Benchmark for Nd2NiO4 (P42/ncm)

Volume: calculated: r2SCAN+U 13.16 Å³/atom; r2SCAN meta-GGA 13.06 Å³/atom | measured: 12.93 Å³/atom (diffraction)